compound  symmetry  system  functional  remark  result  expt.
3R-WS2  -  +3% shear, axes [1-100] and [11-20]  TASK  -  orientationally averaged effective hole mass (harmonic average) 0.669 mₑ  WS2 (single layer, P63/mmc): hole mass = 0.4 m_e (monolayer, film, 110 K, ARPES)
Ca1 O4 S1  #88  -  r2SCAN meta-GGA  -  orientationally averaged effective hole mass (harmonic average) 4.600 mₑ  -
Mg1 N2 Ti1  #122  -  MS1  doubtful  orientationally averaged effective hole mass (harmonic average) 2.200 mₑ  -
Ca1 F6 Si1  #148  -  EV93  doubtful  orientationally averaged effective hole mass (harmonic average) 7.767 mₑ  -
Ca2 Ge1 Sn1 Sr4 Te8  #12  -  DFT (PBEsol)  doubtful  orientationally averaged effective hole mass (harmonic average) 1.385 mₑ  -
C12H12Cl4N2Ni  #2  cell parameters taken from C12H12Cl4N2Pd  rVV10  doubtful  orientationally averaged effective hole mass (harmonic average) 3.697 mₑ  -
MgCd3ZnS3Se2  P1  P1 order with 47% unlike pairs  DFT (PBEsol)  doubtful: it relaxed to a cell whose proportions differ from the given one's by over 8%  orientationally averaged effective hole mass (harmonic average) 0.340 mₑ; energy difference ΔE with respect to the Cm arrangement having 37% dissimilar-atom pairs -11.56 meV per atom  -
Hg1 Mg5 S4 Se2  #156  ε_biax = -3% in the (11-20) plane  DFT-LDA  -  orientationally averaged effective hole mass (harmonic average) 0.459 mₑ  -
C32H30O8S2  #2  -  PBEsol+D3(BJ)  -  orientationally averaged effective hole mass (harmonic average) 5.151 mₑ  -
O1-NiO2  -  +3% strain applied along the [0001] axis  LAK  doubtful  orientationally averaged effective hole mass (harmonic average) 3.724 mₑ  -
Al6 As6 Ga1 In3 Sb4  #5  -  DFT (PBEsol)  -  orientationally averaged effective hole mass (harmonic average) 0.123 mₑ  -
BaSrScBiO6  R3  -  r2SCAN meta-GGA  doubtful  orientationally averaged effective hole mass (harmonic average) 2.684 mₑ  -
Ba2SnTe3  C2/c  +0.75% biaxial strain in the (001) plane  r2SCAN meta-GGA  doubtful  orientationally averaged effective hole mass (harmonic average) 1.201 mₑ  -
As1 Au2 Cs4 P1  #38  -  GLLB-SC  -  orientationally averaged effective hole mass (harmonic average) 1.167 mₑ  -
C6NH6Br3  #11  ε_biax = -2% in the (001) plane  r2SCAN+D3(BJ)  doubtful  orientationally averaged effective hole mass (harmonic average) 2.361 mₑ  -
Cd3 Te5 Zn2  #119  -  DFT (PBEsol)  -  orientationally averaged effective hole mass (harmonic average) 0.153 mₑ; shear modulus (VRH average) 16.95 GPa; Hill Young's modulus E_H 45.17 GPa; second-order elastic constant C11 71.59 GPa; second-order elastic constant C12 24.35 GPa  -
C22H18O2  #2  -  DFT-LDA  doubtful  orientationally averaged effective hole mass (harmonic average) 3.977 mₑ  -
Al1 Ga1 In2 S4  #1  -  AM05  -  orientationally averaged effective hole mass (harmonic average) 0.300 mₑ  -
C3H5N3O8  #36  at a pressure of 4 GPa  rVV10  doubtful  orientationally averaged effective hole mass (harmonic average) 4.595 mₑ  -
KNaLiAg3P2  R3m  -  DFT-LDA  -  orientationally averaged effective hole mass (harmonic average) 0.197 mₑ; median optical excitation energy 2.110 eV  -
InGaZnO4  R3m  +0.5% biaxial strain in the (10-10) plane  r2SCAN meta-GGA  doubtful  orientationally averaged effective hole mass (harmonic average) 1.252 mₑ  -
Ac1 Ag1 Bi2 Li2  #164  -  r2SCAN meta-GGA  -  orientationally averaged effective hole mass (harmonic average) 0.241 mₑ  -
Hf1 K1 O6 Ti1 Y1  #216  -  HSE06 hybrid DFT  doubtful  orientationally averaged effective hole mass (harmonic average) 1.144 mₑ  -
C2H4N2S2  #14  -  rVV10  doubtful  orientationally averaged effective hole mass (harmonic average) 2.473 mₑ  -
C10H22MnN4O16P4  #2  at a pressure of 7.5 GPa  rev-vdW-DF2+U  doubtful  orientationally averaged effective hole mass (harmonic average) 8.722 mₑ  -
In2AlN3  P3m1  +1% uniaxial strain along [0001]  DFT (PBEsol)  doubtful: the gap is so narrow that the bands may be inverted  orientationally averaged effective hole mass (harmonic average) 0.191 mₑ  -
Al2 Se3  #109  -  mBEEF  -  orientationally averaged effective hole mass (harmonic average) 0.742 mₑ  -
α-O  C2/m  -  DFT-LDA  doubtful  orientationally averaged effective hole mass (harmonic average) 5.353 mₑ  -
1:2 ordered perovskite Ba3MgTa2O9  -  at a pressure of 3 GPa  r2SCAN meta-GGA  doubtful  orientationally averaged effective hole mass (harmonic average) 1.293 mₑ  -
Co2 Ga1 Nb2 P1  #122  -  r2SCAN meta-GGA  -  orientationally averaged effective hole mass (harmonic average) 0.374 mₑ  -
Zn3HfSe2Br6  P21/c  -  DFT (PBEsol)  doubtful  orientationally averaged effective hole mass (harmonic average) 1.484 mₑ  -
Bi1 Cd1 I1  #11  -  r2SCAN+D3(BJ)  -  orientationally averaged effective hole mass (harmonic average) 0.525 mₑ; shear modulus (VRH average) 9.52 GPa; Hill Young's modulus E_H 24.25 GPa; isotropic Poisson ratio (VRH) 0.274  -